Relaxed structures from a DFT study of Cd on Si's site in ZrSiO4 (I41/amd)

They can include metastable forms and reference structures, such as a clean host or a free molecule. Learned potentials proposed many of the starting structures, and made any amorphous part.

A periodic cell (CdO168Si41Zr42, charge +2), relaxed in r2SCAN with forces of up to 0.14 eV/Å left:
252
Lattice="-13.2452 0 5.988 -6.6226 -13.2452 0 3.3113 3.3113 14.9701" pbc="T T T"
O -4.566 -8.332 0.365
Si -3.307 -4.957 0.75
O -7.119 -10.551 1.021
O -10.008 -12.815 1.825
O -3.319 -6.182 1.824
O -3.291 -3.744 1.827
O -7.557 -11.83 1.921
Cd -5.4 -10.446 2.189
Zr -3.327 -1.653 2.248
Si -6.618 -4.91 2.262
O -7.852 -8.243 2.644
O -1.19 -1.602 2.634
O -5.434 -8.266 2.661
O -5.403 -1.652 2.679
O -7.856 -11.508 3.21
O -12.06 -11.581 3.333
O -7.836 -4.95 3.325
O -5.393 -4.954 3.319
Zr -10.011 -11.588 3.726
Si -6.671 -8.248 3.759
Zr -9.928 -4.971 3.754
Zr -3.307 -4.952 3.759
Si -6.621 -1.653 3.754
O -9.94 -9.499 4.138
O -9.937 -7.066 4.165
O -3.299 -7.07 4.163
O -9.936 -2.875 4.185
O -3.289 -2.866 4.16
O -3.296 -0.435 4.161
O -13.261 -9.524 4.823
O -6.6 -9.524 4.753
O -13.243 -7.094 4.821
O -6.63 -7.049 4.824
O -6.615 -2.874 4.823
O -6.618 -0.435 4.825
O -0.057 -0.463 4.857
Zr -6.483 -11.64 5.243
Si -9.925 -8.291 5.229
Zr -13.239 -5.028 5.227
Si -3.297 -1.651 5.242
Zr -13.241 -11.61 5.26
Zr -6.621 -4.957 5.256
Si -9.937 -1.661 5.263
O -15.37 -11.632 5.635
O -8.669 -11.588 5.558
O -11.128 -11.59 5.661
O -11.158 -4.98 5.676
O -8.713 -4.973 5.667
O -4.523 -4.963 5.66
O -2.09 -4.961 5.66
O -17.904 -11.623 5.863
O -15.35 -8.272 6.327
O -11.141 -8.307 6.305
O -8.694 -8.296 6.287
O -4.527 -8.296 6.31
O -11.16 -1.666 6.34
O -8.712 -1.671 6.328
O -4.523 -1.653 6.306
O -2.083 -1.679 6.318
Si -9.855 -11.596 6.687
Zr -13.22 -8.317 6.73
Zr -6.611 -8.293 6.749
Si -9.931 -4.984 6.741
Si -3.306 -4.964 6.737
Zr -6.609 -1.667 6.747
Si -16.524 -11.667 6.755
Zr -13.234 -1.844 6.78
O -13.252 -10.394 7.166
O -6.576 -10.374 7.162
O -13.242 -6.236 7.159
O -6.613 -6.197 7.165
O -13.244 -3.817 7.176
O -6.615 -3.758 7.165
O -6.617 0.426 7.164
O 0.051 0.427 7.175
O -16.474 -10.386 7.791
O -9.858 -10.382 7.772
O -9.921 -6.211 7.803
O -3.305 -6.187 7.801
O -9.94 -3.766 7.816
O -3.311 -3.746 7.812
O -3.236 0.432 7.767
O -9.859 0.396 7.851
Si -13.208 -11.609 8.249
Zr -9.911 -8.3 8.222
Zr -3.297 -8.276 8.229
Zr -16.454 -8.215 8.249
Si -6.617 -4.979 8.239
Zr -3.295 -1.651 8.227
Si 0.056 1.654 8.24
Si -13.241 -5.047 8.254
Zr -9.898 -1.686 8.261
O -7.824 -8.289 8.649
O -12.032 -1.614 8.643
O -14.431 -8.29 8.667
O -12.004 -8.31 8.652
O -5.385 -8.282 8.665
O -7.817 -1.682 8.666
O -5.384 -1.65 8.659
O -1.204 -1.665 8.667
O -14.404 -11.608 9.343
O -11.967 -11.602 9.288
O -14.468 -5.008 9.305
O -12.018 -5.011 9.306
O -7.839 -4.976 9.308
O -5.4 -4.974 9.311
O -1.17 1.648 9.307
O 1.267 1.656 9.329
O -18.476 -11.895 9.591
Si -13.205 -8.298 9.743
Si -6.611 -8.284 9.73
Zr -9.926 -5.001 9.733
Zr -3.314 -4.951 9.723
Si -6.597 -1.664 9.74
Si 0.013 -1.665 9.744
Si -13.241 -1.64 9.739
Zr -3.259 1.649 9.702
Zr -16.462 -11.695 9.896
O -16.572 -9.513 10.137
O -9.922 -9.514 10.14
O -9.935 -7.08 10.147
O -3.288 -7.039 10.141
O -3.293 -0.431 10.141
O -9.944 -2.92 10.168
O -3.305 -2.871 10.163
O -9.841 -0.507 10.202
O -13.222 -9.516 10.811
O -6.615 -9.502 10.805
O -13.23 -7.072 10.804
O -6.629 -7.065 10.802
O -13.234 -2.891 10.771
O -6.601 -2.884 10.809
O -6.603 -0.447 10.818
O 0.025 -0.447 10.819
Si -16.556 -8.3 11.224
Si -9.946 -8.298 11.217
Si -3.295 -8.255 11.197
Zr -13.237 -4.977 11.235
Zr -6.627 -4.973 11.227
Si -3.302 -1.642 11.223
Zr -6.553 1.642 11.245
Zr 0.024 1.644 11.237
Si -9.912 -1.725 11.265
O -4.494 1.661 11.648
O -2.061 1.656 11.644
O -15.263 -11.62 11.724
O -11.154 -4.983 11.653
O -8.714 -4.985 11.657
O -4.536 -4.968 11.663
O -2.095 -4.963 11.669
O 2.11 1.71 11.727
O -17.69 -11.588 11.805
O -15.333 -8.303 12.291
O -11.159 -8.294 12.296
O -8.729 -8.288 12.291
O -4.526 -8.247 12.265
O -11.143 -1.669 12.317
O -8.699 -1.714 12.338
O -4.518 -1.632 12.303
O -2.085 -1.637 12.302
Zr -13.243 -8.29 12.731
Zr -6.672 -8.3 12.706
Si -9.937 -4.976 12.727
Si -3.318 -4.937 12.725
Zr -13.239 -1.669 12.741
Zr -6.613 -1.661 12.737
Zr 0.003 -1.669 12.734
Si -3.276 1.677 12.716
Si -9.834 1.644 12.83
O -6.642 -10.391 13.141
O -13.243 -3.758 13.146
O -6.638 -3.754 13.142
O -13.222 -10.378 13.172
O -13.252 -6.195 13.152
O -6.622 -6.204 13.161
O -6.588 0.427 13.176
O 0.025 0.417 13.166
O -9.912 -10.358 13.797
O -9.942 -6.194 13.799
O -3.321 -6.139 13.838
O -9.942 -3.761 13.805
O -3.326 -3.708 13.798
O -3.289 0.462 13.795
O -16.46 -10.371 13.872
O -9.849 0.417 13.878
Zr -3.389 -8.234 14.076
Zr -9.943 -8.273 14.218
Si -13.253 -4.974 14.224
Si -6.66 -4.969 14.21
Zr -3.306 -1.585 14.203
Si -6.601 1.649 14.247
Si 0.014 1.646 14.226
Zr -9.92 -1.67 14.253
O -5.45 -8.414 14.566
O -14.459 -8.276 14.65
O -7.862 -8.276 14.635
O -12.024 -8.281 14.655
O -12.01 -1.67 14.665
O -7.828 -1.664 14.667
O -5.386 -1.659 14.66
O -1.22 -1.651 14.657
O -14.469 -4.966 15.302
O -12.037 -4.973 15.302
O -7.864 -4.97 15.296
O -5.433 -4.922 15.281
O -7.81 1.646 15.342
O -1.204 1.645 15.303
O -5.38 1.658 15.316
O 1.24 1.663 15.304
Si -13.244 -8.28 15.724
Si -6.632 -8.304 15.697
Zr -9.957 -4.973 15.716
Zr -3.405 -4.789 15.684
Si -6.609 -1.656 15.733
Zr -3.302 1.684 15.722
Zr -9.901 1.655 15.783
O -9.949 -7.054 16.148
O -3.308 -2.82 16.145
O -3.305 -0.4 16.146
O -16.534 -9.489 16.157
O -9.937 -9.491 16.15
O -9.93 -2.884 16.156
O -9.926 -0.434 16.199
O -13.246 -9.494 16.809
O -13.249 -7.064 16.804
O -6.632 -7.065 16.753
O -13.244 -2.883 16.81
O -6.613 -2.879 16.804
O -6.614 -0.44 16.812
Si -9.956 -8.271 17.214
Zr -13.257 -4.969 17.224
Zr -6.666 -4.97 17.209
Si -9.929 -1.673 17.236
Zr -6.611 1.65 17.241
O -8.734 -4.986 17.643
O -11.177 -4.985 17.655
O -8.705 1.708 17.718
O -4.532 1.669 17.66
O -15.347 -8.253 18.304
O -11.169 -8.281 18.29
O -11.146 -1.692 18.312
O -8.711 -1.684 18.31
Zr -13.228 -8.289 18.7
Si -9.952 -4.997 18.714
Si -9.923 1.689 18.794
O -13.279 -6.222 19.174
O -13.279 -3.77 19.166
O -6.643 2.886 19.175
O -9.924 0.422 19.819
O -9.929 2.883 19.949
Si -13.277 -4.993 20.235
O -12.015 -1.67 20.647

A periodic cell (CdO168Si41Zr42, charge -1, atomic moments summing to 0.9 μB), relaxed in r2SCAN with forces of up to 0.11 eV/Å left:
252
Lattice="-13.2452 0 5.988 -6.6226 -13.2452 0 3.3113 3.3113 14.9701" pbc="T T T"
O -4.541 -8.271 0.309
Si -3.318 -4.968 0.748
O -6.597 -12.841 0.934
O -9.923 -12.811 1.827
O -3.331 -6.195 1.817
O -3.315 -3.751 1.822
Cd -6.244 -11.208 2.246
Si -6.626 -4.941 2.247
Zr -3.297 -1.644 2.247
O -5.435 -8.392 2.634
O -7.861 -8.27 2.664
O -5.397 -1.65 2.674
O -1.22 -1.642 2.666
O -12.033 -11.58 3.324
O -7.844 -4.957 3.319
O -5.405 -4.956 3.315
O -7.877 -11.567 3.558
Si -6.64 -8.296 3.732
Zr -9.939 -4.972 3.743
Zr -3.314 -4.966 3.735
Si -6.615 -1.653 3.748
Zr -9.864 -11.59 3.774
O -9.955 -9.49 4.168
O -9.939 -7.054 4.174
O -3.346 -7.071 4.158
O -9.929 -2.877 4.162
O -3.305 -2.884 4.172
O -3.317 -0.449 4.181
O -13.255 -9.493 4.82
O -6.596 -9.504 4.82
O -13.251 -7.06 4.82
O -6.608 -7.063 4.789
O -6.617 -2.878 4.813
O -6.626 -0.437 4.822
O -0.081 -0.504 4.897
Zr -13.242 -11.588 5.233
Si -9.942 -8.277 5.241
Zr -6.628 -4.971 5.232
Si -9.932 -1.662 5.24
Si -3.317 -1.666 5.248
Zr -6.647 -11.638 5.301
Zr -13.247 -4.961 5.257
O -17.782 -11.56 5.658
O -15.34 -11.572 5.687
O -11.176 -11.586 5.687
O -11.154 -4.971 5.665
O -8.716 -4.969 5.665
O -4.535 -4.971 5.655
O -2.096 -4.977 5.656
O -8.735 -11.609 5.774
O -15.353 -8.308 6.319
O -11.158 -8.276 6.32
O -8.719 -8.286 6.311
O -4.528 -8.287 6.327
O -11.145 -1.676 6.312
O -8.71 -1.663 6.308
O -4.54 -1.664 6.316
O -2.111 -1.681 6.338
Si -16.572 -11.605 6.744
Zr -13.25 -8.28 6.736
Zr -6.624 -8.294 6.728
Si -9.936 -4.967 6.737
Si -3.316 -4.971 6.725
Zr -6.629 -1.658 6.738
Zr -13.242 -1.583 6.712
Si -9.981 -11.593 6.779
O -6.633 -6.198 7.146
O -13.238 -10.368 7.168
O -6.644 -10.364 7.195
O -13.255 -6.196 7.167
O -13.242 -3.752 7.163
O -6.629 -3.756 7.151
O -6.615 0.432 7.167
O -0.007 0.414 7.207
O -16.672 -10.4 7.844
O -9.973 -10.368 7.846
O -9.937 -6.189 7.807
O -3.313 -6.188 7.796
O -9.935 -3.752 7.813
O -3.321 -3.753 7.8
O -9.926 0.42 7.813
O -3.359 0.432 7.848
Si -13.227 -11.592 8.234
Zr -16.567 -8.286 8.231
Zr -9.941 -8.277 8.239
Zr -3.311 -8.277 8.237
Si -13.25 -4.966 8.23
Si -6.635 -4.978 8.219
Zr -9.942 -1.655 8.24
Zr -3.319 -1.654 8.239
Si 0 1.654 8.251
O -7.841 -1.67 8.65
O -14.479 -8.298 8.661
O -12.036 -8.28 8.663
O -7.851 -8.276 8.656
O -5.406 -8.28 8.66
O -5.407 -1.658 8.66
O -1.225 -1.668 8.666
O -12.018 -1.616 8.687
O -14.437 -11.589 9.31
O -12.016 -11.591 9.318
O -14.472 -4.982 9.303
O -12.032 -4.984 9.307
O -7.85 -4.974 9.297
O -5.413 -4.977 9.284
O -1.22 1.65 9.322
O 1.231 1.661 9.305
O -18.481 -11.96 9.713
Si -13.256 -8.287 9.731
Si -6.63 -8.28 9.727
Zr -9.943 -4.972 9.726
Zr -3.316 -4.953 9.698
Si -13.256 -1.651 9.737
Si -6.629 -1.656 9.728
Si 0.001 -1.66 9.73
Zr -3.309 1.659 9.747
Zr -16.497 -11.62 9.828
O -3.31 -7.048 10.142
O -3.32 -2.859 10.14
O -16.553 -9.507 10.168
O -9.935 -9.496 10.17
O -9.942 -7.06 10.156
O -9.944 -2.897 10.167
O -9.827 -0.47 10.184
O -3.309 -0.427 10.167
O -13.246 -9.504 10.808
O -6.636 -9.503 10.794
O -13.259 -7.068 10.802
O -6.635 -7.057 10.794
O -13.244 -2.904 10.782
O -6.631 -2.877 10.795
O -6.625 -0.439 10.805
O -0.001 -0.44 10.8
Si -16.564 -8.283 11.231
Si -9.942 -8.273 11.235
Si -3.314 -8.271 11.212
Zr -13.247 -4.976 11.22
Zr -6.631 -4.969 11.212
Si -9.917 -1.684 11.245
Si -3.312 -1.651 11.227
Zr 0.002 1.65 11.226
Zr -6.597 1.653 11.23
O -8.722 -4.977 11.649
O -4.539 -4.905 11.598
O -2.087 -4.883 11.586
O -15.298 -11.6 11.694
O -11.16 -4.978 11.651
O -4.522 1.663 11.664
O -2.089 1.657 11.659
O -17.758 -11.544 11.808
O -15.338 -8.273 12.297
O -11.164 -8.275 12.302
O -8.725 -8.27 12.307
O -4.553 -8.274 12.255
O -11.147 -1.652 12.305
O -8.708 -1.692 12.328
O -4.533 -1.646 12.297
O -2.091 -1.65 12.296
Zr -13.25 -8.282 12.728
Zr -6.64 -8.286 12.719
Si -9.941 -4.973 12.723
Si -3.307 -4.91 12.651
Zr -13.253 -1.673 12.731
Zr -6.623 -1.66 12.726
Zr 0.003 -1.662 12.723
Si -3.301 1.668 12.733
Si -9.88 1.658 12.789
O -6.642 -10.39 13.126
O -13.239 -6.197 13.144
O -6.619 -6.181 13.143
O -13.241 -3.759 13.138
O -6.658 -3.743 13.12
O -0.003 0.424 13.148
O -13.228 -10.373 13.155
O -6.603 0.432 13.156
O -3.265 -6.161 13.637
O -3.319 -3.706 13.749
O -16.473 -10.366 13.85
O -9.929 -10.359 13.802
O -9.945 -6.19 13.796
O -9.943 -3.756 13.797
O -9.871 0.426 13.842
O -3.306 0.447 13.8
Zr -9.94 -8.271 14.231
Zr -3.357 -8.296 14.159
Si -13.242 -4.976 14.211
Si -6.651 -4.951 14.204
Zr -9.931 -1.668 14.235
Zr -3.311 -1.625 14.221
Si -0.004 1.65 14.215
Si -6.603 1.653 14.227
O -5.47 -8.36 14.566
O -14.466 -8.276 14.648
O -12.03 -8.28 14.649
O -5.401 -1.659 14.646
O -1.225 -1.649 14.644
O -7.869 -8.273 14.667
O -12.021 -1.667 14.651
O -7.837 -1.666 14.654
O -14.466 -4.971 15.27
O -12.028 -4.97 15.29
O -7.864 -4.978 15.282
O -5.437 -4.859 15.264
O -7.816 1.65 15.304
O 1.212 1.647 15.284
O -5.384 1.657 15.297
O -1.222 1.662 15.29
Zr -3.342 -4.904 15.615
Si -13.248 -8.281 15.722
Si -6.618 -8.289 15.715
O -3.678 -6.887 15.734
Zr -9.939 -4.974 15.722
Si -6.618 -1.661 15.723
Zr -9.915 1.643 15.731
Zr -3.301 1.674 15.732
O -16.562 -9.499 16.143
O -9.953 -7.056 16.148
O -9.935 -2.888 16.148
O -3.31 -2.839 16.139
O -9.933 -0.458 16.15
O -3.314 -0.409 16.147
O -9.944 -9.49 16.152
O -13.244 -9.501 16.793
O -13.251 -7.056 16.786
O -6.583 -7.051 16.765
O -13.239 -2.877 16.79
O -6.631 -2.873 16.802
O -6.611 -0.437 16.79
Si -9.937 -8.272 17.229
Zr -13.242 -4.965 17.203
Zr -6.624 -4.975 17.209
Si -9.935 -1.671 17.225
Zr -6.61 1.653 17.217
O -11.155 -4.964 17.641
O -8.719 -4.967 17.64
O -11.155 1.6 17.611
O -8.708 1.609 17.616
O -4.524 1.662 17.647
O -15.33 -8.285 18.255
O -11.166 -8.276 18.294
O -11.157 -1.666 18.292
O -8.714 -1.666 18.293
Zr -13.256 -8.273 18.721
Si -9.936 -4.965 18.714
Si -9.935 1.607 18.68
O -13.254 -6.179 19.118
O -13.244 -3.747 19.137
O -6.629 2.874 19.141
O -9.951 2.857 19.679
O -9.932 0.413 19.771
Si -13.252 -4.971 20.202
O -12.032 -1.666 20.636

A periodic cell (CdO168Si41Zr42, charge +1, atomic moments summing to 0.8 μB), relaxed in r2SCAN:
252
Lattice="-13.2452 0 5.988 -6.6226 -13.2452 0 3.3113 3.3113 14.9701" pbc="T T T"
O -4.549 -8.287 0.324
Si -3.314 -4.961 0.749
O -10.05 -12.811 1.83
O -3.325 -6.188 1.818
O -3.313 -3.748 1.827
O -7.424 -12.412 2.122
Cd -5.634 -10.648 2.226
Si -6.624 -4.94 2.247
Zr -3.337 -1.655 2.256
O -7.858 -8.238 2.638
O -5.419 -8.343 2.654
O -5.413 -1.651 2.681
O -1.214 -1.704 2.674
O -7.846 -11.881 3.272
O -12.068 -11.576 3.337
O -7.839 -4.959 3.324
O -5.404 -4.961 3.317
Zr -10.018 -11.594 3.731
Si -6.661 -8.276 3.727
Zr -3.317 -4.962 3.746
Zr -9.931 -4.964 3.755
Si -6.629 -1.65 3.757
O -9.923 -9.502 4.144
O -9.939 -7.06 4.164
O -3.321 -7.07 4.161
O -9.946 -2.865 4.192
O -3.315 -2.876 4.169
O -3.317 -0.443 4.164
O -6.638 -9.565 4.725
O -13.254 -9.508 4.819
O -13.242 -7.075 4.817
O -6.614 -7.081 4.811
O -6.625 -2.874 4.821
O -6.628 -0.43 4.828
O -0.061 -0.497 4.886
Si -9.926 -8.287 5.226
Zr -13.244 -4.997 5.229
Zr -6.626 -4.968 5.236
Si -3.309 -1.658 5.244
Zr -6.491 -11.664 5.286
Zr -13.257 -11.596 5.261
Si -9.946 -1.65 5.269
O -8.683 -11.584 5.576
O -15.372 -11.584 5.663
O -11.141 -11.584 5.664
O -11.161 -4.968 5.676
O -8.719 -4.968 5.664
O -4.532 -4.965 5.654
O -2.091 -4.963 5.653
O -17.875 -11.621 5.802
O -15.346 -8.29 6.319
O -11.145 -8.298 6.302
O -8.7 -8.287 6.291
O -4.532 -8.301 6.315
O -11.166 -1.652 6.35
O -8.72 -1.662 6.332
O -2.09 -1.679 6.318
O -4.531 -1.645 6.311
Si -9.872 -11.582 6.693
Zr -13.232 -8.301 6.729
Zr -6.618 -8.293 6.738
Si -9.935 -4.97 6.741
Si -3.311 -4.958 6.723
Zr -6.62 -1.66 6.744
Si -16.552 -11.638 6.764
Zr -13.251 -1.796 6.789
O -6.632 -6.196 7.147
O -6.63 -3.754 7.148
O -13.248 -10.382 7.165
O -6.589 -10.367 7.175
O -13.246 -6.218 7.155
O -13.24 -3.794 7.168
O -6.622 0.437 7.164
O 0.047 0.43 7.198
O -16.59 -10.387 7.825
O -9.874 -10.368 7.778
O -9.93 -6.198 7.802
O -3.31 -6.176 7.791
O -9.943 -3.752 7.816
O -3.314 -3.733 7.791
O -9.879 0.41 7.847
O -3.247 0.448 7.774
Si -13.212 -11.597 8.247
Zr -9.922 -8.285 8.222
Zr -3.302 -8.26 8.244
Zr -16.514 -8.246 8.237
Si -13.247 -5.023 8.245
Si -6.633 -4.975 8.218
Zr -3.301 -1.631 8.224
Zr -9.91 -1.664 8.264
Si 0.052 1.665 8.257
O -12.019 -8.301 8.65
O -7.833 -8.28 8.649
O -14.454 -8.295 8.66
O -5.395 -8.27 8.662
O -7.825 -1.666 8.658
O -12.044 -1.606 8.656
O -5.393 -1.633 8.653
O -1.204 -1.649 8.665
O -14.41 -11.593 9.337
O -11.973 -11.589 9.291
O -14.473 -4.998 9.298
O -12.024 -5.001 9.302
O -7.849 -4.968 9.296
O -5.41 -4.967 9.278
O -1.175 1.665 9.318
O 1.267 1.675 9.341
O -18.455 -11.94 9.678
Zr -9.888 -11.576 9.707
Si -13.229 -8.298 9.733
Si -6.619 -8.271 9.73
Zr -9.934 -4.985 9.732
Zr -3.315 -4.919 9.683
Si -6.607 -1.644 9.733
Si 0.014 -1.642 9.742
Si -13.247 -1.666 9.755
Zr -16.466 -11.659 9.906
O -9.925 -9.497 10.145
O -9.938 -7.066 10.148
O -3.298 -7.006 10.149
O -3.312 -2.827 10.13
O -3.297 -0.4 10.14
O -16.554 -9.512 10.162
O -9.949 -2.903 10.172
O -9.824 -0.49 10.206
O -13.23 -9.511 10.811
O -6.621 -9.485 10.812
O -13.24 -7.072 10.796
O -6.634 -7.047 10.794
O -13.214 -2.911 10.789
O -6.618 -2.864 10.797
O -6.609 -0.428 10.813
O 0.024 -0.422 10.816
Si -16.558 -8.29 11.231
Si -9.943 -8.281 11.223
Si -3.308 -8.221 11.216
Zr -13.239 -4.984 11.228
Zr -6.632 -4.953 11.204
Si -3.305 -1.616 11.216
Zr -6.558 1.654 11.247
Si -9.909 -1.704 11.267
Zr 0.023 1.667 11.251
O -4.542 -4.855 11.581
O -2.082 -4.834 11.577
O -15.26 -11.603 11.735
O -11.155 -4.978 11.653
O -8.72 -4.971 11.651
O -4.497 1.678 11.654
O -2.064 1.672 11.653
O 2.107 1.752 11.743
O -17.691 -11.559 11.848
O -15.336 -8.278 12.301
O -11.159 -8.283 12.299
O -8.725 -8.272 12.297
O -4.543 -8.216 12.276
O -11.139 -1.651 12.323
O -8.698 -1.696 12.343
O -4.524 -1.612 12.291
O -2.085 -1.614 12.289
Si -3.31 -4.828 12.619
Zr -13.245 -8.285 12.731
Zr -6.656 -8.276 12.719
Si -9.937 -4.964 12.727
Zr -13.238 -1.676 12.746
Zr 0 -1.651 12.731
Zr -6.613 -1.646 12.735
Si -3.28 1.688 12.725
Si -9.825 1.664 12.849
O -13.236 -6.194 13.143
O -6.609 -6.176 13.14
O -13.233 -3.757 13.143
O -6.663 -3.733 13.122
O -13.225 -10.367 13.179
O -6.652 -10.369 13.158
O -6.594 0.441 13.181
O 0.029 0.438 13.169
O -3.286 -6.079 13.612
O -3.324 -3.658 13.744
O -9.912 -10.346 13.803
O -9.942 -6.183 13.799
O -9.939 -3.748 13.805
O -3.297 0.472 13.8
O -16.441 -10.353 13.894
O -9.838 0.435 13.895
Zr -3.392 -8.095 14.129
Zr -9.94 -8.262 14.226
Si -13.238 -4.974 14.214
Si -6.666 -4.944 14.195
Zr -3.31 -1.587 14.22
Si 0.006 1.662 14.236
Zr -9.918 -1.651 14.256
Si -6.606 1.661 14.255
O -5.441 -8.384 14.6
O -7.857 -8.237 14.648
O -1.218 -1.639 14.644
O -14.461 -8.263 14.653
O -12.025 -8.274 14.657
O -12.009 -1.653 14.664
O -7.832 -1.647 14.671
O -5.395 -1.643 14.657
O -14.462 -4.963 15.272
O -12.027 -4.966 15.296
O -7.865 -4.977 15.288
O -5.446 -4.864 15.253
O -1.216 1.646 15.305
O -5.384 1.669 15.32
O 1.222 1.676 15.324
O -7.812 1.659 15.355
Zr -3.38 -4.88 15.578
Si -13.245 -8.269 15.728
Si -6.626 -8.294 15.713
Zr -9.944 -4.961 15.722
Si -6.612 -1.641 15.736
Zr -3.309 1.683 15.73
O -3.661 -6.907 15.771
Zr -9.901 1.684 15.805
O -3.305 -2.833 16.133
O -16.551 -9.455 16.167
O -9.945 -9.485 16.155
O -9.955 -7.047 16.155
O -9.927 -2.865 16.159
O -9.931 -0.411 16.207
O -3.315 -0.4 16.155
O -13.247 -9.482 16.814
O -6.576 -7.07 16.785
O -13.251 -7.048 16.798
O -13.231 -2.861 16.802
O -6.627 -2.861 16.808
O -6.614 -0.425 16.816
Si -9.969 -8.266 17.222
Zr -13.245 -4.953 17.203
Zr -6.628 -4.958 17.199
Si -9.931 -1.652 17.239
Zr -6.617 1.667 17.252
O -11.159 -4.966 17.647
O -8.715 -4.978 17.642
O -8.712 1.746 17.735
O -4.54 1.676 17.663
O -11.181 -8.272 18.301
O -15.344 -8.236 18.295
O -11.148 -1.667 18.315
O -8.715 -1.661 18.315
Zr -13.258 -8.273 18.716
Si -9.936 -4.98 18.711
Si -9.93 1.75 18.822
O -13.28 -6.191 19.142
O -13.248 -3.746 19.147
O -6.633 2.895 19.181
O -9.934 0.462 19.829
O -9.941 2.927 19.985
Si -13.26 -4.971 20.213
O -12.018 -1.658 20.649
